DFT results

SnPtSe4, 2D sheet, -2% in-plane biaxial strain / r2SCAN+rVV10 / ionisation energy 5.59 eV
Nb2O5 in P2_1/m, #11, 2D sheet, thickness 1 layer / PBE+D3(BJ) / ionisation energy 9.28 eV [experiment: Nb2O5 (phase not stated): ionisation energy 7.79 eV]
ThSiO4 in I41/amd, (110) surface, 10.1 Å film / HSE / ionisation energy 8.08 eV
Al2GaNP2(11-20) in P3m1, #156, 3.6 Å thick / HSE03 / ionisation energy 6.02 eV
CdCl2-type NiCl2, 2D sheet, 2 ML / LDA / ionisation energy 6.28 eV
MgSiO3(100) in C2/m, #12, 20.7 Å thick / GGA-PBE / ionisation energy 6.49 eV
α-PbO2-type GeO2(100) in Pbcn, #60, 4.3 Å thick / PBE+D3(BJ) / ionisation energy 7.94 eV
MoTe4Br in P-1, #2, 2D sheet, thickness 1 layer / r2SCAN+D3(BJ) / ionisation energy 5.34 eV
Ga2TeSe in P3m1, sheet, 1 layer / PBE+D3(BJ) (remark: doubtful) / ionisation energy 5.08 eV
Cs2O in R-3m, (11-20) surface, 10.6 Å film / HSE06@PBE / ionisation energy 3.20 eV
4H-GaSe, 2D sheet, thickness 1 layer / PBE+D3(BJ) / ionisation energy 5.86 eV [experiment: GaSe (P-6m2): ionisation energy 5.4 eV (ultraviolet photoemission in ultrahigh vacuum)]
diamond cubic Si(111), H-capped slab of thickness 6.3 Å / GGA-PBEsol / ionisation energy 4.91 eV
In4TeSeS2 in Cm, #8, 2D sheet, thickness 1 layer / PBE+D3(BJ) (remark: doubtful) / ionisation energy 5.81 eV
HfSTe in P3m1, #156, 2D sheet, thickness 1 layer / rev-vdW-DF2 (remark: doubtful) / ionisation energy 4.72 eV
Mg2Zn4S3Te3(010) in Cm, #8, 6.2 Å thick / HSE06@PBE / ionisation energy 6.35 eV
InS in R3m, #160, 2D sheet, 4 ML / HSE06@PBE (remark: doubtful) / ionisation energy 6.28 eV